Computed values

compound & symmetry & system & experiment & functional & remark & result \\
\hline
cristobalite-like boron orthophosphate & - & - & - & r²SCAN & - & atomization energy per atom 5.97 eV per atom \\
Hg$_3$Cs$_2$I$_8$ & Cm, #8 & r2SCAN+rVV10 optimized structure & - & G0W0@r²SCAN, plus r²SCAN's shift by spin-orbit coupling & - & calculated band-gap energy 3.04 eV \\
Tl$_3$VS$_4$ (thallium vanadium sulfide) & I$\bar{4}$3m, #217 & - & a = 7.497 Å (cubic) & BLYP & - & length of lattice vector a 7.940 Å \\
1T-nickel ditelluride & P$\bar{3}$m1, #164 & - & volume 22.94 Å³/atom (diffraction) & AM05 & - & average volume per atom 21.8 Å^3/atom \\
RbInS2 & C2/c & - & volume 29.33 Å³/atom (diffraction) & PBE+D3 & - & average volume per atom 29.6 Å^3/atom \\
A15 triniobium aluminide & Pm$\bar{3}$n, #223 & - & - & vdW-DF3-opt2 & - & average volume per atom 17.2 Å^3/atom \\
wurtzite MgTe & P63mc & - & volume 33.00 Å³/atom (diffraction) & B3LYP & - & average volume per atom 34.8 Å^3/atom \\
K2CrO4 & Pnma & - & - & RPBE & it relaxed far from the starting structure; the highest polar mode's & ω$_{TO}$(Γ) 907 1/cm \\
rock-salt europium(II) selenide & - & - & C11 116 GPa (cubic, 77 K), C12 12 GPa (cubic, 77 K) & BLYP & - & shear modulus of a randomly oriented polycrystal 28.7 GPa; isotropic Young's modulus 68.9 GPa; Poisson's ratio (polycrystalline average) 0.200; elastic stiffness constant C$_{11}$ 92.6 GPa; elastic stiffness constant C$_{12}$ 11.0 GPa; elastic stiffness constant C$_{13}$ 11.0 GPa \\
ferruccite (sodium fluoborate) & Cmcm, #63 & - & formation enthalpy -1844.7 kJ/mol (298 K) & MS2 & - & formation energy per atom -2.91 eV per atom \\
In$_2$HgTe$_4$ & I$\bar{4}$2m, #121 & - & In2HgTe4 (I-4): volume 33.81 Å³/atom (diffraction) & r²SCAN0 & - & average volume per atom 35.5 Å^3/atom \\
Ba2ZnSi2O7 & C2/c & - & static permittivity 7.5 (ceramic, at microwave frequency) & PBE0 & - & static dielectric constant 9.4 \\
orthorhombic CsPbBr3 & Pnma & - & - & vdW-DF2 & it relaxed far from the starting structure & calculated direct gap E$_g$^dir 2.28 eV \\
antifluorite Mg2Ge & Fm-3m & - & - & vdW-DF3-opt2 & - & average volume per atom 21.6 Å^3/atom \\
delta-yttrium(II) hydride & - & - & a = 5.205 Å (CaF2 type) & rev-vdW-DF2 & - & length of lattice vector a 5.198 Å \\
chalcopyrite cadmium germanium diarsenide & I$\bar{4}$2d, #122 & - & C33 83.4 GPa (chalcopyrite, single crystal, 290 K, ultrasonic wave velocity), C44 42.1 GPa (chalcopyrite, single crystal, 290 K, ultrasonic wave velocity), C66 40.8 GPa (chalcopyrite, single crystal, 290 K, ultrasonic wave velocity) & r²SCAN+D4 & - & elastic stiffness constant C$_{33}$ 83.1 GPa; elastic stiffness constant C$_{44}$ 42.9 GPa; elastic stiffness constant C$_{66}$ 40.3 GPa \\
alpha-gadolinium metal & - & - & C33 71.91 GPa (hexagonal, single crystal, 298 K), C44 20.8 GPa (hexagonal, single crystal, 298 K) & RPBE & - & elastic stiffness constant C$_{33}$ 66.0 GPa; elastic stiffness constant C$_{44}$ 21.1 GPa; elastic stiffness constant C$_{66}$ 21.6 GPa \\
wolframite nickel(II) tungstate & - & - & static permittivity 13.6 (298 K, epsilon22 component, 5-500 kHz) & HSEsol & - & static dielectric constant 14.3 \\
Pb$_2$RbBr$_5$ & I4/mcm, #140 & - & a = 8.445, c = 14.593 Å (tetragonal (NH4)Pb2Br5 type, 300 K, synchrotron X-ray powder diffraction) & PBE+D3 & - & length of lattice vector a 8.429 Å; unit cell dimension c 14.483 Å \\
V$_4$Ba$_2$Te$_3$O$_{18}$ & C2/c, #15 & r²SCAN-relaxed geometry & - & DD-RSH-CAM with spin-orbit coupling & - & calculated band-gap energy 5.60 eV \\
ZnNd$_2$BaO$_5$ & I4/mcm, #140 & - & - & r²SCANh & - & high-frequency relative permittivity 4.21 \\
chalcopyrite AGS & I$\bar{4}$2d, #122 & - & band gap 2.75 eV (chalcopyrite) & optB86b-vdW & - & calculated band-gap energy 0.94 eV \\
Mn$_3$O$_4$ (trimanganese tetroxide) & I4$_1$/amd, #141 & - & - & PBEsol, harmonic, on the crystal relaxed again in that & - & maximum Gamma-point phonon wavenumber with the LO-TO correction 621 1/cm \\
rock-salt lanthanum monosulphide & Fm$\bar{3}$m, #225 & - & volume 25.08 Å³/atom (diffraction) & revPBE & - & average volume per atom 25.9 Å^3/atom \\
bixbyite In2O3 & Ia-3 & - & - & r²SCAN+rVV10 & - & elastic stiffness constant C$_{33}$ 257 GPa; elastic stiffness constant C$_{44}$ 65.7 GPa; elastic stiffness constant C$_{66}$ 65.7 GPa \\
rock-salt AgBr & Fm-3m & - & cohesive energy 496.8 kJ/mol (enthalpy of atomisation at 298 K) & r²SCAN+rVV10 & - & atomization energy per atom 2.76 eV per atom \\
HfB2O5 & P21/c & - & - & AM05 & - & elastic stiffness constant C$_{33}$ 443 GPa; elastic stiffness constant C$_{44}$ 151 GPa; elastic stiffness constant C$_{66}$ 130 GPa \\
wurtzite CdS & P63mc & - & volume 25.12 Å³/atom (diffraction) & PET-MAD (a learned potential that was trained on r²SCAN), at its own relaxed structure and not DFT's & - & average volume per atom 25.4 Å^3/atom \\
Nd4InSbS9 & P43212 & - & Nd4InSbS9 (tetragonal): band gap 2.12 eV & r²SCAN & 4f levels left out & calculated band-gap energy 2.59 eV \\
Ta$_2$Mn$_3$O$_8$ & I4$_1$/a, #88 & - & a = 11.273 Å (tetragonal anion-deficient fluorite-related, 300 K, powder neutron diffraction) & r²SCAN0 & - & length of lattice vector a 11.212 Å; unit cell dimension c 9.770 Å \\
rock-salt calcia & - & - & zone-centre TO phonon 300 cm⁻¹ (infrared) & vdW-DF3-opt2 & - & ω$_{TO}$(Γ) 281 1/cm \\
CsCl-type CsI & Pm-3m & - & zone-centre TO phonon 63.7 cm⁻¹ (CsCl structure, 298 K, inelastic neutron scattering) & revPBE+D3 & - & ω$_{TO}$(Γ) 54.3 1/cm \\